Computed values

Compound; Space group; Theory; Remark; Calculated band gap [eV]; measured
SrAs2O6; P-31m; HSE06; -; 5.73; -
PbVO3Cl; Pnma; G0W0 with spin-orbit coupling; -; 3.71; band gap = 2.25 eV (powder, diffuse reflectance)
neodymium hydroxide; P6_3/m; HSE06; 4f levels left out; 5.43; -
Mn2CoBe3; P6_3/mmc; r²SCAN; -; 0.00; -
Sr7Mn16GeF48; P31m; HSE06; -; 4.66; -
La8Ga16O35Te; Cm; r2SCANh; -; 3.20; -
Ba2CdZnTe4; I-42m; r2SCAN+rVV10; -; 1.37; -
LaBi3O6; Ia-3; HSE06; -; 3.71; -